DFT results

HSE06 run on CdZn₅S₃Se₃ [P3m1], Ga substitutional on Zn (site 3 of 5), 5% Ga doping finished: theoretical widest gap near the Fermi level = 0.981 eV, theoretical gap between filled and empty levels = 0.000 eV
r2SCAN run on β-sodium disulfide [P6₃/mmc], neutral Na vacancy (site 2 of 2), periodic cell with 32 atoms finished: theoretical widest gap near the Fermi level = 1.671 eV, theoretical gap between filled and empty levels = 0.000 eV
PBE0 run on Ge₃Si₃N₈ [P6̄] finished: theoretical widest gap near the Fermi level = 5.522 eV, theoretical gap between filled and empty levels = 5.522 eV
PBE+D3(BJ) run on β-indium monoselenide [P6₃/mmc], neutral In-on-Se antisite, periodic cell with 32 atoms finished: theoretical widest gap near the Fermi level = 0.272 eV, theoretical gap between filled and empty levels = 0.000 eV; vs measured: undoped InSe (P63/mmc): band gap 1.34 eV (12 K, photoluminescence)